L12 MnNi3, +1% uniaxial strain along [110] by HSE12s (remark: doubtful: the cell isn't fully relaxed) → atomic volume 13.1 Å³ per atom [observed: unstrained MnNi3 (Pm-3m): volume 11.60 Å³/atom (diffraction)]
monoclinic AsGe2Hg2N3 (C2) by revPBE0 → atomic volume 17.0 Å³ per atom
HfZr2S2Se4 (P3m1), -1.5% biaxial strain in the (0001) plane by HSE06+D3(BJ) → atomic volume 22.4 Å³ per atom
HfZr3Cl8 (R3m) by PET-OMat-S+D3(BJ) (machine-learned potential) → atomic volume 20.9 Å³ per atom